Calculated properties

1. ScZrP (P4/nmm), on the lattice of ScTiP: DFT-PBEsol resistivity ρ at 300 K 35 μΩ-cm
2. trigonal GaAlNAs (P3m1): DFT-r2SCAN (remark: doubtful) resistivity ρ at 300 K 50 μΩ-cm
3. tetragonal Ru2IrNi2Al5 (P4mm), +1.5% uniaxial strain parallel to [100]: DFT-PBEsol resistivity ρ at 300 K 13 μΩ-cm
4. Ti2GaN MAX phase: DFT-PBEsol resistivity ρ at 300 K 20 μΩ-cm
5. hexagonal TiMo2AlC2 (P63/mmc): DFT-r2SCAN resistivity ρ at 300 K 55 μΩ-cm
6. Ti3Si (I4/mmm): DFT-PBEsol resistivity ρ at 300 K 47 μΩ-cm
7. ScPt2Ag (I4/mmm), on the lattice of ScPt2Zn: DFT-r2SCAN resistivity ρ at 300 K 7 μΩ-cm
8. monoclinic AlCu (P21/m): DFT-PBEsol resistivity ρ at 300 K 5 μΩ-cm [measured: AlCu (body-centered orthorhombic): resistivity 11.4 μΩ cm]
9. tetragonal Ti2WAl (P4/mmm): DFT-PBEsol resistivity ρ at 300 K 23 μΩ-cm
10. hexagonal Zr2NS (P63/mmc), constrained to the Zr2CS lattice: DFT-PBEsol resistivity ρ at 300 K 23 μΩ-cm
11. tetragonal Pt2Si (diplatinum silicide) (I4/mmm), +2% uniaxial strain parallel to [001]: DFT-r2SCAN resistivity ρ at 300 K 4 μΩ-cm [measured: Pt2Si (I4/mmm): resistivity 35.2 μΩ cm (film, 295 K, four-point probe)]
12. hexagonal Ni6Ge2Si (P-62m), (0001) in-plane biaxial strain of +2%: DFT-PBEsol resistivity ρ at 300 K 14 μΩ-cm
13. hexagonal SrPdCu4 (P-6m2): DFT-PBEsol resistivity ρ at 300 K 8 μΩ-cm
14. TaNi2Si2 (I4/mmm), on the lattice of HfNi2Si2: DFT-PBEsol resistivity ρ at 300 K 28 μΩ-cm
15. hexagonal Ti2AgCuAl2 (P-6m2): DFT-PBEsol resistivity ρ at 300 K 46 μΩ-cm
16. trigonal LaHfPd2Ga2 (P-3m1): DFT-r2SCAN resistivity ρ at 300 K 84 μΩ-cm
17. RuNiIr (I4mm), on the lattice of RuNiCu: DFT-r2SCAN resistivity ρ at 300 K 8 μΩ-cm
18. tetragonal ScZrZn2 (P4/mmm): DFT-PBEsol resistivity ρ at 300 K 54 μΩ-cm
19. TiW2Sb (P42/mmc): DFT-r2SCAN resistivity ρ at 300 K 30 μΩ-cm
20. orthorhombic Zr3Al (Pmmn): DFT-PBEsol resistivity ρ at 300 K 99 μΩ-cm [measured: Zr3Al (Pm-3m): resistivity 93 μΩ cm (293 K)]
21. tetragonal Pd2CuIn (P4/mmm): DFT-PBEsol resistivity ρ at 300 K 7 μΩ-cm
22. Pd2Cu (I4/mmm), on the lattice of Au2Cu: DFT-r2SCAN resistivity ρ at 300 K 10 μΩ-cm
23. WTiSi (Pmmn): DFT-PBEsol resistivity ρ at 300 K 58 μΩ-cm
24. trigonal Hf3MoC2Si2 (P3m1): DFT-r2SCAN resistivity ρ at 300 K 38 μΩ-cm
25. tetragonal TiCu2Sb (P4/mmm): DFT-r2SCAN resistivity ρ at 300 K 18 μΩ-cm
26. hexagonal Lu4SnN2S (P-6m2): DFT-r2SCAN resistivity ρ at 300 K 28 μΩ-cm
27. cubic MgHfRuCu (F-43m): DFT-PBEsol resistivity ρ at 300 K 17 μΩ-cm
28. SrYPt2 (Amm2), on the lattice of CaYPt2: DFT-PBEsol resistivity ρ at 300 K 15 μΩ-cm
29. hexagonal Ti4PdInC2 (P-6m2): DFT-PBEsol resistivity ρ at 300 K 51 μΩ-cm
30. trigonal Y3ScC2Te2 (P3m1), constrained to the Y3ScC2Se2 lattice: DFT-r2SCAN (remark: doubtful) resistivity ρ at 300 K 49 μΩ-cm
31. tetragonal Au2AgIn (I-4m2): DFT-PBEsol resistivity ρ at 300 K 8 μΩ-cm
32. cubic ZrRuRhGa (F-43m): DFT-r2SCAN (remark: doubtful) resistivity ρ at 300 K 18 μΩ-cm